Calculated properties

Compound & Symmetry & Theory & B$_0$ [GPa] & experiment \\
\hline
tetragonal Ca1 Cu1 F1 Se1 & P4/nmm, No. 129 & r2SCAN & 74 & - \\
K2NiF4-type Sr$_2$MnO$_4$ & - & r2SCAN+U & 138 & bulk modulus = 129 GPa (layered perovskite, quoted from earlier high-pressure experiment) \\